DFT results

Within LDA, the neutral V(Ni) defect in Cu7Ni (space group Fm-3m, cubic) (32-atom cell) is found to have a N(E) within ~0.4 eV of E_F of 0.375 states/eV per atom.
the (11-20) C2MoSi surface (space group P63mc, hexagonal) (6.2 Å film) was studied in PBE, where its E_surf equals 1.87 J m⁻².
Within PBE, CLi2S3 (space group C2/c, monoclinic) (remark: doubtful: it includes the strain energy of another functional's geometry) is found to have an E_f of -0.52 eV/atom.
C5Hf6 (space group C2/m, monoclinic) was studied in PET-MAD-S 1.6 (machine-learned potential), where its atomic volume equals 13.6 Å³/atom.
The neutral V(Zr) defect in CNNbZr (space group P4/mmm, tetragonal) (under +3.6% of biaxial strain in the (001) plane (on the ordered crystal's own axes), 32-atom cell) was studied in optB88-vdW, where its N(E) within ~0.4 eV of E_F equals 0.365 states/eV per atom.
alpha-iron was studied in MS2, where its N(E) within ~0.4 eV of E_F equals 0.815 states/eV per atom, its spin polarization near the Fermi level equals 38.57 % and its maximum atom-resolved spin moment equals 2.116 μ_B. Measurements on it find an ordered moment of 2.2 μB (bcc, for Fe, 0 K, neutron diffraction).
Within MACE-MPA-0 (machine-learned potential), ordered Ge4.5Si12.5P (space group Cm, monoclinic) (far pair) is found to have an E_int of the pair (< 0 for attraction) of -0.080 eV.
A sheet of 2H-WTe2 (space group P63/mmc) (4 layers) was studied in LDA, where its computed electronic band gap equals 0.88 eV. Experimentally, WTe2 (Pmn21) has a band gap of 0.07 eV (nanostructure, 1 layer, micro-focus laser ARPES at 30-40 K).